DFT-r2SCAN predicts that TiGe$_{5}$ [P6$_{3}$/mmc] has a net magnetic moment μ of 0.00 Bohr magnetons per atom.
r²SCAN+rVV10 gives Ni$_{3}$GeS$_{5}$ [P-3m1] an E$_{f}$ of -0.45 eV atom⁻¹.
DFT-r2SCAN gives Zn$_{2}$GaMoN$_{4}$ [Pmn2$_{1}$] a net magnetic moment μ of 0.00 Bohr magnetons per atom.
Measurements on ZrSnS3 (Pnma) find a band gap of 1.16 eV (powder, optical measurement). DFT-r2SCAN gives ZrSnS$_{3}$ [Pnma] a theoretical minimum direct energy gap of 1.26 eV.
r²SCANh gives NaCa6Ni3O12 [C2] a net magnetic moment μ of 0.00 Bohr magnetons per atom.
DFT-r2SCAN predicts that Mg$_{3}$InN$_{3}$ [R-3m] has a V/N of 12.9 Å^3/atom.
r²SCAN+U predicts that SrFeP$_{2}$O$_{7}$ [P2$_{1}$/c] has a V/N of 12.9 Å^3/atom.
DFT-r2SCAN gives Bi2CrMoO6 [R3] a theoretical density of 8.71 g/cm³, an energy above the convex hull of competing phases of 190 meV/atom and an energy of cohesion of 4.71 eV atom⁻¹.
r²SCAN+rVV10 predicts that SrGa$_{2}$Sb$_{2}$ [P6$_{3}$/mmc] has a theoretical E$_{g}$ of 0.00 eV.
DFT-r2SCAN predicts that YMnC [P4$_{2}$/nnm] has a maximum local magnetic moment of 2.89 Bohr magnetons, a J$_{s}$ of 0.00 T, a spin polarization ratio at the Fermi energy (absolute value) of 0.00 % and a magnetic energy difference ΔE = E$_{other}$ − E$_{FM}$ (lowest-energy other order) of -111 meV per magnetic atom.
DFT-r2SCAN predicts that SrScRhS4 [Pnma] has a theoretical density of 4.31 g/cm³, an energy above the convex hull of competing phases of 43 meV/atom and an energy of cohesion of 4.99 eV atom⁻¹.
DFT-r2SCAN predicts that Mg$_{3}$ScN$_{3}$ [P-31m] has a net magnetic moment μ of 0.00 Bohr magnetons per atom.